Computed values

As measured, MoTe2 (P63/mmc) has a highest zone-centre phonon of 290 cm⁻¹ (micro-Raman).
Task: estimate the optB88-vdW result for 2H-molybdenum(IV) telluride (remark: without LO-TO splitting).
Answer: highest zone-center phonon 278 cm-1

Task: estimate the r2SCAN result for monoclinic MgGa2Se2Te2 (No. 5) (under biaxial strain of +1% in the (100) plane) (remark: without LO-TO splitting).
Answer: highest zone-center phonon 264 cm-1

Experimentally, SO2 (Aea2) has a highest zone-centre phonon of 1322 cm⁻¹ (infrared absorption).
Q: What does r2SCAN+D3(BJ) give for orthorhombic sulfur(IV) oxide (SO2) (No. 19) (remark: without LO-TO splitting)?
A: The highest zone-center phonon is 1334 cm-1.

Q: What does PBEsol give for tetragonal Co2HfGa (No. 123) ((001) biaxial strain, ε∥ = +3%, ε⊥ = 0) (remark: without LO-TO splitting)?
A: The highest zone-center phonon is 203 cm-1.

Q: What does r2SCAN give for Al3P2Sb (I-4m2) (+2% uniaxial strain along [001]) (remark: without LO-TO splitting)?
A: The highest zone-center phonon is 423 cm-1.

Measurements on unstrained CaF2 (fluorite, Fm-3m) find a highest zone-centre phonon of 323 cm⁻¹ (single crystal, 300 K, Raman spectroscopy).
Q: What does PBEsol give for cubic calcium difluoride (CaF2) (No. 225) (-2% strain applied along the [110] axis) (remark: without LO-TO splitting)?
A: The highest zone-center phonon is 327 cm-1.

Task: estimate the LDA result for NbCoPb (F-43m) (remark: without LO-TO splitting).
Answer: highest zone-center phonon 244 cm-1

Q: What does r2SCAN+rVV10 give for PtSn2S3Se3 (P3m1) (remark: without LO-TO splitting)?
A: The highest zone-center phonon is 336 cm-1.

Q: What does PBEsol give for orthorhombic HfNi4Ga (No. 65) (remark: without LO-TO splitting)?
A: The highest zone-center phonon is 387 cm-1.

Q: What does PBEsol give for Mg2Cd2STe3 (Cm) (at 1 GPa) (remark: without LO-TO splitting)?
A: The highest zone-center phonon is 307 cm-1.

Q: What does r2SCAN give for tetragonal Pt2NiGa (No. 123) ([001]–[100] shear strain: +6.75%) (remark: without LO-TO splitting)?
A: The highest zone-center phonon is 253 cm-1.

Q: What does r2SCAN give for tetragonal magnesium boronitride (Mg3BN3) (No. 123) (Pmmm prior to relaxation) (remark: without LO-TO splitting)?
A: The highest zone-center phonon is 1778 cm-1.

Q: What does r2SCAN give for tetragonal AuAg2Zn (No. 123) (remark: without LO-TO splitting)?
A: The highest zone-center phonon is 172 cm-1.

Q: What does PBEsol give for FeSi-type RuSi (P213) (-1% biaxial strain in the (111) plane) (remark: without LO-TO splitting)?
A: The highest zone-center phonon is 457 cm-1.

Task: estimate the SOGGA result for Zr2AgZn (P4/mmm) (remark: without LO-TO splitting).
Answer: highest zone-center phonon 194 cm-1

Q: What does PET-MAD-S 1.6 (machine-learned potential) give for tetragonal platinous sulfide (PtS) (No. 131) ([110]–[001] shear strain: +2.25%) (remark: without LO-TO splitting)?
A: The highest zone-center phonon is 477 cm-1.